Simulation summary

PBE0 gives BaSi7P10 [P1] (+1.6% biaxial strain in the (001) plane, other dimensions held) a computed minimum direct energy gap of 2.226 eV.
HSE06 gives Sn4H8N2S2 [C2/c] (+2% biaxial strain in the (001) plane, other dimensions held) a computed minimum direct energy gap of 2.906 eV.
r2SCAN predicts that Cu2C2N2TeSe [P3m1] has a computed minimum direct energy gap of 1.466 eV.
GW (G₀W₀@PBEsol) gives tetragonal Sn3Bi4O12 [I4/mmm, tetragonal] a computed minimum direct energy gap of 3.179 eV.
evGW0@PBEsol gives monoclinic Ba2GeSe2S2 [P2_1/m, monoclinic] a computed minimum direct energy gap of 3.342 eV.
HSE06 gives trigonal Ga3As2Sb [P31m, trigonal] a computed minimum direct energy gap of 0.442 eV.
r2SCAN0 predicts that monoclinic C7H8Cl2O4 [C2, monoclinic] (at 4 GPa) has a computed minimum direct energy gap of 6.285 eV.
Experimentally, V2ZnO6 (C2/m) has a smallest direct gap of 2.6 eV (powder, diffuse reflectance). HSE06 predicts that brannerite-type V2ZnO6 has a computed minimum direct energy gap of 3.680 eV and a hole effective mass (harmonic mean over directions) of 1.208 mₑ.
DD-r2SCANH predicts that triclinic C3H6N10O3 [P1, triclinic] (at 8 GPa) has a computed minimum direct energy gap of 3.307 eV.
HSE06 predicts that tetragonal Cu2AgSbSe4 [I-42m, tetragonal] (remark: doubtful) has a computed minimum direct energy gap of 0.442 eV.
HSE06 gives Ga2Al5P7 [R3m] (-1% uniaxial strain along [11-20]) a computed minimum direct energy gap of 3.029 eV, an energy difference ΔE with respect to the unstrained lattice of 1.001 meV/atom and a stress along the uniaxial loading direction (positive for tension) of -1.297 GPa.
PBE0-1/3 gives trigonal Zn4CdMgSe6 [P3m1, trigonal] a computed minimum direct energy gap of 3.255 eV.
HSE06 predicts that monoclinic Zn2PdK2Cl8 [C2/m, monoclinic] has a computed minimum direct energy gap of 3.376 eV.
In experiments on unstrained FeSi2 (β, Cmce), the smallest direct gap is 0.85 eV. r2SCAN predicts that orthorhombic FeSi2 (-3% biaxial strain in the (010) plane) has a computed minimum direct energy gap of 1.122 eV.
HSE06 gives hexagonal Nb2Pb4O9 [P6_3/m, hexagonal] a computed minimum direct energy gap of 3.842 eV.
r2SCAN gives rhombohedral SnZn2GeO6 [R3, rhombohedral] a computed minimum direct energy gap of 2.137 eV.
MN12-L gives rhombohedral BiSr2I [R-3m, rhombohedral] a computed minimum direct energy gap of 0.837 eV.
TM predicts that Cs2K3AuO2Te [P-4m2] (on the lattice of K3Rb2AuO2Te) has a computed minimum direct energy gap of 0.997 eV.
HSE06+D3 gives monoclinic S [C2/c, monoclinic] a computed minimum direct energy gap of 3.419 eV and a hole effective mass (harmonic mean over directions) of 2.173 mₑ.
HSE06 predicts that tetragonal SiGe [P-4m2, tetragonal] has a computed minimum direct energy gap of 1.102 eV.
PBEsol+D3(BJ) gives triclinic C18H12N2S2 [P-1, triclinic] a computed minimum direct energy gap of 0.723 eV.
LDA predicts that orthorhombic CO2 [Pbcn, orthorhombic] (at 1.5 GPa) (remark: doubtful: the pseudopotential, basis or grid may have caused an error) has a computed minimum direct energy gap of 7.365 eV.
vdW-DF gives InGa3S4 [R3m] a computed minimum direct energy gap of 1.417 eV.
r2SCANh gives Ca3Hf2S7 [I4/mmm] a computed minimum direct energy gap of 1.736 eV.